We ran MACE-MPA-0 (machine-learned potential) on rock salt VC (at 12 gigapascals) and found that its V/N is 8.7 Å³/atom. Experimentally, VC (Fm-3m) at ambient pressure has a volume of 9.14 Å³/atom (diffraction).
When B2 TiCu in Pm-3m, cubic is calculated with DFT (PBE), the V/N is 14.7 Å³/atom. Experimentally, TiCu (P4/mmm) has a volume of 14.08 Å³/atom (diffraction).
We ran DFT (PBEsol) on Ta<sub>5</sub>TiC<sub>6</sub> in C2/m, monoclinic and found that its V/N is 10.8 Å³/atom.
When Mo<sub>3</sub>CrN<sub>4</sub> in P-6m2, hexagonal is calculated with DFT (PBEsol), the V/N is 9.3 Å³/atom.